First-principles data

Crystal	Symmetry	System	Method	Result	observed
SnGe4Si7	Cm	+0.75% uniaxial strain along [010]	r2SCAN meta-GGA	lattice constant a 20.55 Å; lattice constant b 3.990 Å; lattice constant c 6.858 Å; density 3.792 g/cm³; mean distance to the nearest neighbour 2.392 Å; shortest distance from Si to its first shell of neighbours 2.335 Å	-
Gd4Ir7Ga6	Im-3m	-	PBE+U	lattice constant a 8.476 Å	-
HoFe2Ni2Si2	Pnnm	-	GGA-PBE	lattice constant a 7.135 Å; lattice constant b 7.139 Å; lattice constant c 3.705 Å	-
barium lead zirconium oxide BaPbZr$_{2}$O$_{6}$	#38	-1% biaxial strain in the (100) plane	GGA-PBEsol	lattice constant a 8.367 Å; lattice constant b 5.823 Å; lattice constant c 5.892 Å; density 7.207 g/cm³; mean distance to the nearest neighbour 2.157 Å; shortest distance from O to its first shell of neighbours 2.029 Å	-
niobium chromium nitride NbCrN$_{2}$	#25	+2.4% uniaxial strain along [001]	GGA-PBEsol	lattice constant a 2.724 Å; lattice constant b 2.793 Å; lattice constant c 4.954 Å; density 7.619 g/cm³; mean distance to the nearest neighbour 2.108 Å; shortest distance from N to its first shell of neighbours 2.091 Å	-
ordered Cs$_{2}$Na$_{0.5}$Li$_{0.5}$SbCl$_{6}$	#139	-3% uniaxial strain along [001]	GGA-PBEsol	lattice constant a 10.71 Å; lattice constant c 10.26 Å; density 3.469 g/cm³; mean distance to the nearest neighbour 2.793 Å; shortest distance from Cs to its first shell of neighbours 3.709 Å; longest distance from Cs to its first shell of neighbours 3.792 Å	-
ordered Ti$_{0.5}$Zr$_{0.5}$Te$_{2}$	#10	+2.4% uniaxial strain along [010]	rev-vdW-DF2	lattice constant a 6.534 Å; lattice constant b 3.930 Å; lattice constant c 6.655 Å; density 6.311 g/cm³; mean distance to the nearest neighbour 2.814 Å; shortest distance from Ti to its first shell of neighbours 2.803 Å	Ti0.5Zr0.5Te2 (P2/m): c = 6.55 Å (X-ray diffraction, on the paper's own axes)
strontium lead copper oxide SrPbCuO$_{3}$	#44	-	GGA-PBEsol	lattice constant a 3.512 Å; lattice constant b 3.933 Å; lattice constant c 12.64 Å; density 7.731 g/cm³; mean distance to the nearest neighbour 2.130 Å; shortest distance from Sr to its first shell of neighbours 2.506 Å	-
ordered BaTi$_{0.5}$Hf$_{0.5}$O$_{3}$	#123	at 4 GPa	GGA-PBEsol	lattice constant a 4.056 Å; lattice constant c 8.047 Å; density 7.489 g/cm³; mean distance to the nearest neighbour 2.156 Å; mean distance from the Hf site to its 6 nearest neighbours 2.048 Å	-
Sn$_{3}$PbSe$_{2}$Te$_{2}$	#139	-1.5% biaxial strain in the (001) plane	DFT-LDA	lattice constant a 6.005 Å; lattice constant c 12.22 Å; density 7.361 g/cm³; mean distance to the nearest neighbour 3.003 Å; shortest distance from Se to its first shell of neighbours 3.003 Å; longest distance from Se to its first shell of neighbours 3.054 Å	-
europium silver silicide EuAgSi$_{2}$	#141	-	PBE+U	lattice constant a 4.302 Å; lattice constant c 35.84 Å	-
gamma-dicalcium silicate	-	-	GGA-PBEsol	lattice constant a 11.20 Å; lattice constant b 6.727 Å; lattice constant c 5.071 Å; density 2.995 g/cm³; mean distance to the nearest neighbour 1.833 Å; shortest distance from Si to its first shell of neighbours 1.636 Å	a = 11.371, b = 6.782, c = 5.091 Å (diffraction, on the paper's own axes), density = 2.97 g/cm³ (γ, 298 K)
VPtSe4	C2/m	-2.4% biaxial strain in the (100) plane	PBE+D3(BJ)	lattice constant a 12.59 Å; lattice constant b 3.469 Å; lattice constant c 6.148 Å; density 7.946 g/cm³; mean distance to the nearest neighbour 2.496 Å; shortest distance from V to its first shell of neighbours 2.490 Å	-
intermetallic CaPb$_{3}$	#221	-	GGA-PBEsol	lattice constant a 4.864 Å; density 9.548 g/cm³; mean distance to the nearest neighbour 3.439 Å	a = 4.9 Å (cP4)
HfSi4CGe4	R3m	at 7.5 GPa	r2SCAN meta-GGA	lattice constant a 3.448 Å; lattice constant c 51.80 Å; density 5.542 g/cm³; mean distance to the nearest neighbour 2.217 Å; shortest distance from Hf to its first shell of neighbours 2.646 Å; longest distance from Hf to its first shell of neighbours 2.791 Å	-
ordered Ge$_{0.5}$Si$_{0.5}$O$_{2}$	#109	-	GGA-PBEsol	lattice constant a 6.096 Å; lattice constant c 5.576 Å; density 5.280 g/cm³; mean distance to the nearest neighbour 1.791 Å; shortest distance from O to its first shell of neighbours 1.767 Å; longest distance from O to its first shell of neighbours 1.881 Å	-